First-principles data

tetragonal HfNbO6Sr2 (space group No. 123) by MACE-MPA-0 (machine-learned potential) => shear modulus (Hill average) 82.76 GPa, Young's modulus (Hill average) 212.2 GPa, elastic constant C11 330.7 GPa, elastic constant C12 74.92 GPa, elastic constant C13 82.30 GPa, elastic constant C33 318.2 GPa
CO2 (space group P42/mnm) by r2SCAN+D3(BJ)-ATM => volume 9.0 Å³ per atom [expt.: CO2 (Pa-3): volume = 14.82 Å³/atom (150 K, diffraction)]
cubic Laves phase LuAl$_2$ (space group #227) by GGA-PBE (remark: without LO-TO splitting) => highest zone-center phonon frequency 410 cm⁻¹
ZrCoP (space group #216) by SevenNet-0 (machine-learned potential) => volume 15.7 Å³ per atom
pyrite-type magnesium ditelluride (space group #205), -1.5% biaxial strain in the (111) plane by GGA-PBEsol => energy relative to the unstrained cell 3.432 meV/atom, mean in-plane stress, positive in tension -1.300 GPa
LaAsP$_2$ (space group #12), +1.5% biaxial strain in the (010) plane by GGA-PBEsol => volume 21.0 Å³ per atom
GeBiGaTe4 (space group R3m) by rev-vdW-DF2 => volume 29.6 Å³ per atom
silicon carbide (space group #160) by rev-vdW-DF2 => formation energy 0.27 eV per atom [expt.: SiC (3C, F-43m): formation enthalpy = -62.7 kJ/mol (298 K)]
cubic zinc(II) selenide, +1.2% biaxial strain in the (001) plane by LDA (VWN) => mean electron effective mass 0.08 electron masses [expt.: unstrained ZnSe (F-43m): electron mass = 0.17 m_e]
IrNiGe (space group #194) by GGA-PBEsol => volume 13.2 Å³ per atom
In2GaSb3 (space group P3m1) by DFT-LDA (remark: doubtful) => density of states within about 0.2 eV of the Fermi level 0.033 states/eV per atom
La2AlAs3 (space group P-6m2) by r²SCAN => density of states within about 0.2 eV of the Fermi level 0.364 states/eV per atom
TlCd (space group #123) by GGA-PBEsol => volume 25.2 Å³ per atom
delta′-NbN (space group P63/mmc) by LDA (VWN) => density of states within about 0.2 eV of the Fermi level 0.201 states/eV per atom, mean Fermi velocity 4.783 10⁵ m/s
MgZnSe$_2$ (space group #156) by SCAN => hole mass (harmonic mean over directions) 0.399 m_e
V$_2$O$_2$Se (space group #139) by GGA-PBEsol => calculated band gap 0.00 eV